Simulation summary

r²SCAN gives Li4MgAs2 (R-3m) a volume per atom of 16.3 Å3/atom. r²SCAN gives ordered K0.5Li0.5MnAs (P4/nmm) a volume per atom of 21.4 Å3/atom. r²SCAN gives MgBe2H6 (C2) a volume per atom of 9.4 Å3/atom. r²SCAN predicts that Mn2Mo3O8 (P63mc) has a volume per atom of 11.4 Å3/atom. Experimentally, it has a volume of 11.48 Å³/atom (293 K, diffraction). r²SCAN predicts that YHf2Os3 (P4/mmm) has a volume per atom of 17.9 Å3/atom. r²SCAN gives CaCr2Se4 (Fd-3m) a volume per atom of 24.3 Å3/atom. r²SCAN+U gives 2H-AgFeO2 (P63/mmc) a volume per atom of 12.5 Å3/atom. In the lab, AgFeO2 (R-3m) shows a volume of 12.39 Å³/atom (diffraction). r²SCAN gives ordered Sr2Hg0.5Cd0.5Sn (P4/mmm) a volume per atom of 32.7 Å3/atom. r²SCAN+U predicts that Rb3VF5 (P63/mcm) has a volume per atom of 17.9 Å3/atom. r²SCAN+D4 predicts that WSBr (F-43m) has a volume per atom of 20.6 Å3/atom. r²SCAN+D4 predicts that α-WCl6 has a volume per atom of 26.0 Å3/atom. Experimentally, WCl6 (R-3) has a volume of 25.50 Å³/atom (diffraction). r²SCAN gives CaLuRu2B4 (P21/m) a volume per atom of 12.2 Å3/atom.